DFT results

crystal, space group, case, functional, remark, result, measured
tetragonal Nb4Pd5, I4/mmm, -, r²SCAN+SOC, -, density of states within about 0.4 eV of the Fermi energy 0.786 states/eV per atom, -
triclinic ZnGa4Al5, P-1, -, GGA-PBEsol, -, lattice parameter a 2.879 Å; unit-cell edge length b 2.886 Å; c-axis lattice parameter 19.75 Å, -
tetragonal Sc4Bi2O, I4/mmm, "(100) slab, d_slab = 8.6 Å", HSE, -, work function Φ 3.4 eV, -
trigonal PtNi3Si5, P3m1, "indium atom occupying a silicon lattice site (site 5 of 5), 1 out of 20", GGA-PBEsol, -, density of states within about 0.4 eV of the Fermi energy 0.304 states/eV per atom, -
tetragonal Ag5InF8, I-4, "neutral interstitial fluorine, 28-atom simulation cell", r²SCAN, -, calculated widest band gap in the vicinity of the Fermi level 0.704 eV; calculated gap between the highest occupied and lowest unoccupied levels 0.152 eV, -
Co3Pt3Ni2, Immm, "(100) surface, 7.3 Å film", HSE, doubtful: it includes the strain energy of another functional's geometry, specific surface energy 1.9 J m-2, -
K2H2SSe, P-1, -, GGA-PBEsol, -, lowest photon energy hν with α ≥ 10 μm⁻¹ 3.984 eV; R at 589 nm 10.80 %; refractive index at 589 nm 1.979; extinction coefficient at 589 nm 0.000; refractive index at 193 nm 1.945; extinction coefficient at 193 nm 0.776, -
orthorhombic Rb7Au5O2, Immm, "nitrogen atom occupying an oxygen lattice site, 1 out of 4", MS-PBEl, "doubtful: the cells may differ in a second way, such as a distortion that only some of them made, so their differences needn't come from the stated change", calculated widest band gap in the vicinity of the Fermi level 0.341 eV; calculated gap between the highest occupied and lowest unoccupied levels 0.341 eV, -
brookite TiO2, Pbca, -, SevenNet-l3i5 (machine-learned potential), -, average volume per atom 11 Å3/atom, volume 10.72 Å³/atom (diffraction)
monoclinic Fr2Ag4Cu2Te3S, Cm, -, r²SCAN, -, average volume per atom 37 Å3/atom, -
TiAlN2, R-3m, -, TM, -, density of states within about 0.2 eV of the Fermi energy 0.328 states/eV per atom; mean magnitude of the group velocity on the Fermi surface 4.998 10⁵ m/s, -
monoclinic Co2Au10InSn3, Cm, -, GGA-PBEsol, -, D_calc 15.14 g cm⁻³; average nearest-neighbor distance 2.758 Å; lattice parameter a 10.64 Å; unit-cell edge length b 8.928 Å; c-axis lattice parameter 7.737 Å; interaxial angle β in the conventional cell 130.2 deg, -
hexagonal Y2PtAs2, P6_3mc, -, HSE, doubtful: it includes the strain energy of another functional's geometry, formation enthalpy -1.6 eV/atom, -
Zr3TiNb2Sn2Pb, Amm2, -, PET-OMat-S (machine-learned potential), -, formation enthalpy -0.2 eV/atom, -
Rh2AgSn2, -, "thin film exposing the (100) face, roughly 11 angstroms thick, using the ordered phase's crystallographic axes", r²SCAN, -, density of states within about 0.2 eV of the Fermi energy 0.514 states/eV per atom, -
KNa2SbCl6, R3, "Cd substituting for Na (site 1 of 2), 1 in 8", HSE, -, calculated widest band gap in the vicinity of the Fermi level 3.603 eV; calculated gap between the highest occupied and lowest unoccupied levels 0.000 eV; total spin magnetic moment of the cell 1 Bohr magnetons; maximum atom-resolved spin moment 0.131 Bohr magnetons, -